DFT results

## Ba21Al40 [P31m]
DFT-r2SCAN results
ε′(633 nm): 1.2
imaginary part of the dielectric function at 633 nm: 22

## PbVF6 [#2]
r²SCAN+U shifted to the HSE06 gap results
refractive index at 589 nm for light polarized almost perpendicular to the bc plane: 1.68
real part of the refractive index at 589 nm with the electric field 40° off the b axis: 1.72
refractive index at 44° from [001] at a wavelength of 589 nm: 1.73

## Hf2TiN2 [#12]
DFT-r2SCAN results
Hf 5d projected DOS at the Fermi level (states/eV per Hf atom): 0.44
Ti 3d projected DOS at the Fermi level (states/eV per Ti atom): 0.74
N 2p projected DOS at the Fermi level (states/eV per N atom): 0.072

## Y3Al3Sn2 [#63]
DFT-r2SCAN results
E_form: -0.56 eV atom⁻¹

## K4AgMg3F12 [Im-3m]
DFT-r2SCAN results
valence-band effective DOS at room temperature: 9.8e+20 per cm³
E(VB) − E(VB−1) in the spin channel of the valence-band maximum: 1.29 eV
energy offset to the valence-band maximum of the other spin channel: 0.39 eV

## beta-Na2S2 [P63/mmc]
DFT-r2SCAN results
B/G ratio: 1.67
speed of sound (longitudinal): 4.92 km s⁻¹
transverse speed of sound: 2.84 km s⁻¹
average sound velocity: 3.15 km s⁻¹
Debye temp.: 335 K
amorphous limit of the lattice thermal conductivity: 0.75 W m⁻¹ K⁻¹

## C30H30CoN4O10 [P-1]
r²SCAN+rVV10 shifted to the HSE06 gap results
long-wavelength refractive index: 1.83
ion-clamped dielectric constant: 3.36
index of refraction n for 589 nm light: 1.92
double refraction at long wavelengths: 0.516
birefringence (λ = 589 nm): 0.639
direct absorption edge (α = 1 μm⁻¹): 3.21 eV

## Ca3PdAl3 [C2/m]
DFT-r2SCAN results
ρλ product along the least favorable axis: 42.1 ×10⁻¹⁶ Ω m²

## BaAu2SiTe4 [#121]
r²SCAN+rVV10 results
Drude plasma energy ħΩ_p: 1.51 eV
square root of the mean-square Fermi velocity: 7.06 ×10⁵ m/s
ρλ: 158 ×10⁻¹⁶ Ω m²
smallest principal plasma frequency: 0.93 eV
maximum plasma frequency: 1.73 eV
ρλ product along the best axis: 128 ×10⁻¹⁶ Ω m²

## Ba2V5O8(PO4)4 [Cm]
r²SCAN+U results
magnetic polarization J: 0.023 T

## ReO2 [Pbcn]
DFT-r2SCAN results
B/G ratio: 1.74
speed of sound (longitudinal): 6.67 km s⁻¹
transverse speed of sound: 3.80 km s⁻¹
average sound velocity: 4.23 km s⁻¹
Debye temp.: 576 K
amorphous limit of the lattice thermal conductivity: 1.7 W m⁻¹ K⁻¹
observed: Debye temperature 560 K (by low-temperature heat capacity, on a single crystal)

## Hf2CoZn [P4/mmm]
DFT-r2SCAN results
Bader partial charge averaged over Hf sites: 1.24 e
Bader partial charge averaged over Co sites: -1.35 e
Bader partial charge averaged over Zn sites: -1.12 e

## Mn6FePt [P4/mmm]
DFT-r2SCAN results
shear modulus: 66.7 GPa
Young's modulus: 166 GPa
Poisson's ratio σ: 0.25
mass density: 8.59 g/cm³
bulk modulus under hydrostatic loading: 110 GPa
universal anisotropy: 2.2

## Rb2NaCu2F7 [#139]
DFT-HSE06 results
calculated energy gap: 2.71 eV

## Sr2VCl6 [P21/c]
DFT-HSE06 results
largest magnitude of the magnetisation integrated over one V-centred atomic sphere: 2.46 μB

## Ac(OH)2I [#11]
DFT-HSE06 results
calculated energy gap: 4.75 eV